Computed values

formula & symmetry & case & functional & remark & result & lab value \\
\hline
In$_{3}$Ga$_{2}$P$_{4}$Sb (010) surface & Cm, #8 & film thickness 8.2 Å & HISS & - & calculated bandgap energy 2.06 eV & - \\
Hf$_{3}$CN$_{2}$ & P4/mmm, #123 & Hf-site Sn (next to 2 C and 4 N), 1/24 substitution & r2SCAN & - & unit-cell edge length a 3.234 Å; c 13.68 Å; average nearest-neighbor distance at the 6-coordinate dopant site 2.284 Å; ΔV/V (per-atom volumes) 0.342 % & - \\
Li2AgAsS4 & I-42m & (100) surface, 13.9 Å film & HSE06 & - & calculated minimum direct band gap 2.167 eV & - \\
Sc$_{2}$BiSbO$_{8}$ & Cmmm, #65 & - & PBEsol & - & S-wave velocity of the polycrystalline material 3.657 km/s; elastic Debye temperature θ$_{D}$ 525.8 K & - \\
IrIn$_{5}$ & Pmma, #51 & neutral In vacancy defect (site 1 of 4), 24-atom supercell & r2SCAN & - & largest displacement of a host atom 0.280 Å & - \\
ZrNiAuAl & P-3m1 & (11-20) surface, 10.6 Å film & PBEsol & - & work function φ 4.45 eV & - \\
TiNb$_{2}$Ge$_{6}$ & C222, #21 & - & PET-OMat-S (machine-learned potential) & - & enthalpy of formation -0.37 eV per atom & - \\
Rh$_{6}$B$_{2}$Sn$_{3}$Bi$_{2}$ & P$\bar{6}$2m, #189 & Rh-site Pd, 1/12 substitution & PBEsol & - & energy of substitution 0.29 eV & - \\
BaCaSi (010) surface & Pnma, #62 & film thickness 12.5 Å & r2SCAN & - & E$_{vac}$ − E$_{CBM}$ 2.35 eV & - \\
MgHf$_{2}$Ir$_{3}$ (101) surface & P4/mmm, #123 & film thickness 6.0 Å & r2SCAN & - & ⟨d$_{NN}$⟩ 2.593 Å; vertical distance between the film's topmost and bottommost nuclei 4.919 Å; minimum atomic pair distance r$_{min}$ 2.555 Å & - \\
chalcopyrite AgInS$_{2}$ & - & In-site Mo, 1/8 substitution & PBEsol & - & M$_{tot}$ per cell 1.072 Bohr magnetons; maximum atom-resolved spin moment 0.742 Bohr magnetons & - \\
CoPdSi & P4/nmm & neutral Si vacancy, 24-atom cell, from the pure elements & HSE06 & doubtful: it includes the strain energy of another functional's geometry & formation energy -0.82 eV & - \\
HfTiZr$_{2}$Se$_{2}$O$_{10}$ & Cm, #8 & - & rev-vdW-DF2 & - & formation energy referenced to the Pm phases of HfZrSeO$_{5}$ and TiZrSeO$_{5}$ -1.611 meV atom⁻¹ & - \\
In$_{2}$GaAl$_{3}$N$_{6}$ & Pm, #6 & neutral N interstitial, 24-atom cell, chemical potentials of the pure elements & r2SCAN & - & formation energy 3.59 eV & - \\
TiVSn & I4/mmm, #139 & - & SCAN+rVV10 & - & electronic DOS in a window of about ±0.2 eV centered on the Fermi energy 0.634 states/eV per atom & - \\
Ti3Ir2NiInAl2 & Amm2 & - & r²SCAN+rVV10 & - & electronic DOS in a window of about ±0.4 eV centered on the Fermi energy 0.359 states/eV per atom & - \\
Ga3SeS2 & Cm & sheet, 1 layer & r²SCAN+D3(BJ) & doubtful & ionization potential (IP) 6.18 eV & - \\
Ga$_{3}$AlN$_{4}$ (010) surface & Cm, #8 & film thickness 6.3 Å & PBE0@PBE & - & calculated bandgap energy 4.00 eV & Ga3AlN4 (alloy, P63mc): band gap = 3.95 eV (film, 106 nm, 300 K, spectroscopic ellipsometry) \\
β-MoB2 & R-3m & Mn substituting for Mo, 1 in 8 & PBEsol & - & energy of substitution 0.77 eV & - \\
Hf2ZrFe4Ge4 & C2/m & neutral Hf-on-Ge antisite (6-fold site), 33-atom cell & PBEsol & - & electronic DOS in a window of about ±0.4 eV centered on the Fermi energy 0.838 states/eV per atom; DOS spin polarization near E$_{F}$ -27.68 %; M$_{tot}$ per cell 12.04 Bohr magnetons; maximum atom-resolved spin moment 1.628 Bohr magnetons & - \\
HgZn$_{3}$S$_{3}$Se & R3m, #160 & - & PBEsol & without LO-TO splitting & highest-frequency Γ mode without LO–TO splitting 332 cm^-1 & - \\
Cr$_{4}$AgZnS$_{8}$ & F$\bar{4}$3m, #216 & - & LDA & - & electronic DOS in a window of about ±0.4 eV centered on the Fermi energy 0.390 states/eV per atom; DOS spin polarization near E$_{F}$ 84.54 %; maximum atom-resolved spin moment 2.533 Bohr magnetons & - \\
Ca$_{2}$MgZn$_{3}$ & P6$_{3}$/mmc, #194 & Mg-site Cd, 1/6 substitution & HSEsol & - & electronic DOS in a window of about ±0.4 eV centered on the Fermi energy 0.427 states/eV per atom & - \\
PbMn$_{2}$Br$_{6}$ & - & freestanding sheet & r2SCAN & - & E$_{vac}$ − E$_{CBM}$ 3.69 eV & - \\
BaSr$_{3}$Pd & Pm$\bar{3}$m, #221 & Ba-site K, 1/8 substitution & r²SCAN+SOC & - & electronic DOS in a window of about ±0.4 eV centered on the Fermi energy 0.828 states/eV per atom & - \\
Ti$_{2}$Pt$_{3}$S$_{5}$Se$_{5}$ & P3m1, #156 & neutral S vacancy defect (site 2 of 5), 45-atom cell, chemical potentials of the pure elements & r2SCAN & doubtful: it includes the strain energy of another functional's geometry & formation energy 1.73 eV & - \\
Al$_{2}$Ga$_{3}$N$_{3}$As$_{2}$ & C2, #5 & - & PBEsol & doubtful & directionally averaged hole effective mass (harmonic mean) 1.279 m_e & - \\
Hf$_{3}$VTe$_{8}$ & R$\bar{3}$m, #166 & freestanding sheet, 1L & rev-vdW-DF2 & - & enthalpy of formation -0.56 eV per atom & - \\
NiBiTe & P3m1, #156 & Bi-site Sb, 1/9 substitution & PBEsol & - & electronic DOS in a window of about ±0.4 eV centered on the Fermi energy 0.471 states/eV per atom & - \\
Pd$_{3}$Ni$_{3}$GeSi$_{2}$ & P31m, #157 & Si-site Ga, 1/6 substitution & vdW-DF & - & electronic DOS in a window of about ±0.4 eV centered on the Fermi energy 0.318 states/eV per atom & - \\
CdSn$_{7}$O$_{8}$ & Pmm2, #25 & neutral O vacancy defect (site 2 of 5), 32-atom cell, chemical potentials of the pure elements & vdW-DF-C09 & doubtful: it includes the strain energy of another functional's geometry & formation energy 2.52 eV & - \\
ZrPt$_{2}$Se$_{4}$Te$_{2}$ & P3m1, #156 & neutral Zr-on-Pt antisite defect (next to 3 Se and 3 Te), 36-atom cell, chemical potentials of the pure elements & r²SCAN+D3(BJ) & - & formation energy -1.63 eV & - \\